Calculations on orthorhombic InS [Pnnm, no. 58] with LDA (remark: doubtful: it relaxed to a cell whose proportions differ from the given one's by over 8%) yield a volume of 22.4 Å³/atom. As measured, InS (Pnnm) has a volume of 23.29 Å³/atom (diffraction).

With LDA, we obtain for monoclinic ZnHg3TeSe3 [Cm, no. 8] a volume of 27.7 Å³/atom.

With PBEsol, we obtain for HfTiO4 [P21/m] a volume of 10.6 Å³/atom.

Calculations on pyrochlore Lu2Ti2O7 [Fd-3m, no. 227] (+1% [001] uniaxial strain) with r2SCAN+rVV10+SOC yield a volume of 11.3 Å³/atom.